{"compound": "Hf3Zr3IrAl2", "space_group": "P-62m", "method": "PBEsol, Reuss's bound at 300 K", "Reuss-averaged bulk modulus at 300 K (PBEsol) [GPa]": 117}
{"compound": "TaH2", "space_group": "Fm-3m", "method": "PBEsol, Reuss's bound at 300 K", "Reuss-averaged bulk modulus at 300 K (PBEsol) [GPa]": 192}
{"compound": "ScZr2Sn", "space_group": "Cmcm", "method": "PBEsol, Reuss's bound at 300 K", "Reuss-averaged bulk modulus at 300 K (PBEsol) [GPa]": 92.7}
{"compound": "PdPtBe", "space_group": "P4/mmm", "method": "PBEsol, Reuss's bound at 300 K", "Reuss-averaged bulk modulus at 300 K (PBEsol) [GPa]": 207.4}
{"compound": "CaIrSi3", "space_group": "I4mm", "method": "PBEsol, Reuss's bound at 300 K", "Reuss-averaged bulk modulus at 300 K (PBEsol) [GPa]": 113}
{"compound": "Tb4Sb3", "space_group": "I-43d", "method": "PBEsol, Reuss's bound at 300 K", "Reuss-averaged bulk modulus at 300 K (PBEsol) [GPa]": 70.1}
{"compound": "Ca3LuPd4", "space_group": "Im-3m", "method": "PBEsol, Reuss's bound at 300 K", "Reuss-averaged bulk modulus at 300 K (PBEsol) [GPa]": 69.6}
{"compound": "YbCdSn", "space_group": "P-62m", "method": "PBEsol, Reuss's bound at 300 K", "Reuss-averaged bulk modulus at 300 K (PBEsol) [GPa]": 51}
{"compound": "LuMn2B6", "space_group": "Immm", "method": "PBEsol, Reuss's bound at 300 K", "Reuss-averaged bulk modulus at 300 K (PBEsol) [GPa]": 230.8}
{"compound": "full-Heusler Ni2ZrIn", "method": "PBEsol, Reuss's bound at 300 K", "Reuss-averaged bulk modulus at 300 K (PBEsol) [GPa]": 149.9}
{"compound": "cristobalite-type boron orthophosphate", "method": "PBEsol, Reuss's bound at 300 K", "Reuss-averaged bulk modulus at 300 K (PBEsol) [GPa]": 51, "experiment": "bulk modulus 56 GPa (powder, high-pressure X-ray diffraction)"}
{"compound": "Li4ZnP2", "space_group": "R3m", "method": "PBEsol, Reuss's bound at 300 K", "Reuss-averaged bulk modulus at 300 K (PBEsol) [GPa]": 48}
{"compound": "Dy2Pt4Ga3", "space_group": "Cmce", "method": "PBEsol, Reuss's bound at 300 K", "Reuss-averaged bulk modulus at 300 K (PBEsol) [GPa]": 145.9}
{"compound": "CaAgSn", "space_group": "Pnma", "method": "PBEsol, Reuss's bound at 300 K", "Reuss-averaged bulk modulus at 300 K (PBEsol) [GPa]": 53}
{"compound": "rock-salt LaP", "space_group": "Fm-3m", "method": "PBEsol, Reuss's bound at 300 K", "Reuss-averaged bulk modulus at 300 K (PBEsol) [GPa]": 75.4, "experiment": "bulk modulus 67 GPa"}
{"compound": "Yb2Pd3Ge5", "space_group": "Ibam", "method": "PBEsol, Reuss's bound at 300 K", "Reuss-averaged bulk modulus at 300 K (PBEsol) [GPa]": 97.9}